Calculated properties

When SrMg2P2O8 (R-3) is calculated with MACE-MPA-0 (machine-learned potential), the mean atomic volume is 12 A^3/atom.
We ran PBEsol+SOC on Pt4CoAl5 (P4/mmm) (applied [001]–[100] shear of +4.5%) and found that its D(E) averaged from about 0.2 eV below to about 0.2 eV above E_F is 0.388 states/eV per atom, its maximum site-projected spin moment is 0.658 Bohr magnetons and its largest absolute orbital contribution to an atom's magnetic moment is 0.028 Bohr magnetons.
When ZrIrSi (P2_1/m) is calculated with TM (remark: doubtful: it includes the strain energy of another functional's geometry), the total energy with respect to the P-62m structure is 3.80 meV/atom.
When GeSb2S4 (I-4m2) is calculated with optB88-vdW (remark: without LO-TO splitting), the maximum zone-center phonon frequency (no LO-TO splitting) is 210 1/cm.
When Nb6GaPb (Pm-3) is calculated with AM05, the D(E) averaged from about 0.2 eV below to about 0.2 eV above E_F is 1.499 states/eV per atom.
We ran DFT (r2SCAN) on TaNbNi4 (P-3m1) and found that its D(E) averaged from about 0.4 eV below to about 0.4 eV above E_F is 1.239 states/eV per atom.
We ran DFT (r2SCAN) on BaSrCeFeO6 (F-43m) and found that its D(E) averaged from about 0.2 eV below to about 0.2 eV above E_F is 0.522 states/eV per atom, its spin polarization near the Fermi level is -100 % and its maximum site-projected spin moment is 1.860 Bohr magnetons.
We ran AM05 on ScLiO2 (P6_3/mmc) (remark: without LO-TO splitting) and found that its maximum zone-center phonon frequency (no LO-TO splitting) is 920 1/cm.
We ran hybrid DFT (HSE06) on WCo4NiSi9 (R3m) (uniaxially strained by -1.2% along [1-100]) and found that its D(E) averaged from about 0.4 eV below to about 0.4 eV above E_F is 0.237 states/eV per atom.
We ran DFT (r2SCAN) on AuCuIn2Bi4 (P3m1) and found that its a-axis lattice constant is 4.528 Å, its unit-cell parameter c is 12.39 Å, its density is 10.01 g/cc and its average nearest-neighbor distance is 2.926 Å.
When LaNiO6Br (P312) (UUD spin structure) is calculated with TASK, the maximum site-projected spin moment is 1.731 Bohr magnetons.
When KLiAgF6 (P-31c) is calculated with PET-MAD-S 1.6 (machine-learned potential), the mean atomic volume is 15 A^3/atom.
When MoMn3Te4 (P-43m) is calculated with DFT (PBEsol) (remark: doubtful), the density is 6.433 g/cc, the average nearest-neighbor distance is 2.602 Å, the a-axis lattice constant is 5.839 Å and the average distance from the Mn site to its 4 nearest neighbors is 2.589 Å.
When MnAuPd (I4mm) is calculated with PET-OMat-S (machine-learned potential) (remark: not the ground state), the C11 is 121.7 GPa, the C12 is 136.3 GPa, the C13 is 118.4 GPa, the C33 is 151.9 GPa and the C44 is 66.92 GPa.
We ran DFT (r2SCAN) on ScTiRu (P-62m) and found that its D(E) averaged from about 0.2 eV below to about 0.2 eV above E_F is 1.117 states/eV per atom.
We ran hybrid DFT (HSE06) on Ag4Au5Zn (P2/m) (uniaxially strained by +0.5% along [100]) and found that its D(E) averaged from about 0.2 eV below to about 0.2 eV above E_F is 0.247 states/eV per atom, its energy relative to the unstrained structure is 0.970 meV/atom and its uniaxial tensile stress (negative in compression) is 0.288 GPa.
We ran DFT (PBEsol) on C15 Au2Pb (under biaxial strain of -0.5% in the (001) plane) and found that its lowest optical phonon frequency at Γ (imaginary shown as negative) is -28.02 1/cm.
When CaIrIn2 (Cmcm) is calculated with optPBE-vdW, the D(E) averaged from about 0.2 eV below to about 0.2 eV above E_F is 0.462 states/eV per atom.
We ran DFT (r2SCAN) on Hf3Co2Ag3 (P-62m) and found that its D(E) averaged from about 0.2 eV below to about 0.2 eV above E_F is 0.578 states/eV per atom.
When Ti2V4MoWSi4 (Cm) is calculated with MACE-MPA-0 (machine-learned potential), the mean atomic volume is 14 A^3/atom.
When Nb6Si2BC (C2/m) is calculated with DFT (PBEsol), the ΔE_f is -0.7 eV/atom.
When Co3Pt4Cu5 (P3m1) (-1.5% uniaxial strain along [11-20]) is calculated with hybrid DFT (HSE06), the total magnetic moment per atom is 0.6 Bohr magnetons per atom.
We ran DFT (PBEsol) on BaNiGe2 (Cmcm) and found that its D(E) averaged from about 0.2 eV below to about 0.2 eV above E_F is 0.635 states/eV per atom, its G_Hill is 37.31 GPa, its VRH-averaged elastic modulus E is 95.59 GPa, its Poisson's ratio ν_H in the Hill approximation is 0.281, its longitudinal wave velocity of the polycrystalline aggregate is 4.260 km s⁻¹ and its v_t (polycrystal) is 2.351 km s⁻¹.
When Li2RhGa (F-43m) (under biaxial strain of -2.4% in the (001) plane) is calculated with N12, the mean atomic volume is 13 A^3/atom. Experiment gives unstrained Li2RhGa (F-43m) a volume of 13.72 Å³/atom (diffraction).
We ran DFT (r2SCAN) on SbGa3Se4Te2 (Cm) (uniaxially strained by +0.8% along [100]) and found that its largest Ga–ligand distance in the first coordination shell is 2.673 Å and its mean strain normal to the load axis is -0.155 %.
When Co4SnGe (Pmc2_1) is calculated with DFT (r2SCAN) (remark: doubtful: it includes the strain energy of another functional's geometry), the ΔE_f is 0.1 eV/atom.
We ran r²SCAN+D3(BJ) on ruthenium disulfide (P-3m1) and found that its ΔE_f is -0.3 eV/atom. Measurements on RuS2 (Pa-3) find a formation enthalpy of -49.2 kcal/mol (298 K).
We ran vdW-DF3-opt1 on TiNb2In (P4_2/mmc) and found that its mean atomic volume is 18 A^3/atom.
We ran PBEsol+SOC on D022 VPt3 (I4/mmm) (spins ferromagnetic) and found that its total magnetic moment per atom is 0.1 Bohr magnetons per atom. Measurements on VPt3 (I4/mmm) find a saturation moment per atom of 0.025 μB (4.2 K, high-field magnetization to 150 kOe).
When CaUSi4 (Cm) is calculated with DFT (PBEsol) (remark: not the ground state), the D(E) averaged from about 0.4 eV below to about 0.4 eV above E_F is 1.175 states/eV per atom, the spin polarization near the Fermi level is 39.01 %, the maximum site-projected spin moment is 1.899 Bohr magnetons and the relative energy vs. Pmma ordering is 14.60 meV/atom.
When AgSe2O5 (C2/c) (under biaxial strain of -3% in the (001) plane) is calculated with optPBE-vdW, the energy relative to the unstrained structure is 5.094 meV/atom and the average in-plane stress (σ_xx + σ_yy)/2 (tensile > 0) is -1.576 GPa.
We ran DFT (PBEsol) on SrHg2P2 (P-3m1) and found that its C33 is 83.99 GPa, its C44 is 11.15 GPa, its Poisson's ratio ν_H in the Hill approximation is 0.325, its longitudinal wave velocity of the polycrystalline aggregate is 3.418 km s⁻¹, its v_t (polycrystal) is 1.741 km s⁻¹ and its Θ_D (elastic) is 202.9 K.